DFT results

NbTl3Se4 [I-43m, no. 217], biaxially strained by +2% in the (110) plane, cell otherwise fixed by PBE => calculated E_g 2.10 eV
GeSn2N4 [P21/m, no. 11] by HSE06 => calculated E_g 1.65 eV
sylvanite (AgAuTe4), -0.75% strain applied along the [010] axis by r2SCAN => calculated E_g 0.00 eV; vs observed: unstrained AgAuTe4 (P2/c): band gap = 0 eV (metallic, no gap)
GaP by PBE => calculated E_g 1.58 eV; vs observed: band gap = 2.26 eV (300 K)
Hg4SSe2Te [P3m1, no. 156] by PBE0 (remark: doubtful: the k-mesh, or the interpolation on it, may be too coarse) => calculated E_g 0.70 eV
WTiLi2O6 [P4/m, no. 83] by PBEsol => calculated E_g 1.52 eV
GaAlAsP [Cm], +1.5% uniaxial strain along [100] by HSE06@PBE => calculated E_g 2.10 eV
Ge11Sn [P3m1] by LDA => calculated E_g 0.00 eV
AlGa2InP4 [Amm2, no. 38], -3% biaxial strain parallel to (100) by GW (G₀W₀@PBE) => calculated E_g 1.54 eV
fluorite HfO2 by PBEsol => calculated E_g 3.78 eV; vs observed: HfO2 (phase not stated): band gap = 5.8 eV (approximate)
CoPdSbAs [Pmm2], -1.2% biaxial strain in the (001) plane by WC => calculated E_g 0.00 eV
LaSb3O8 [Cm, no. 8], using the LaBi3O8 cell parameters by HSE06@PBE => calculated E_g 2.21 eV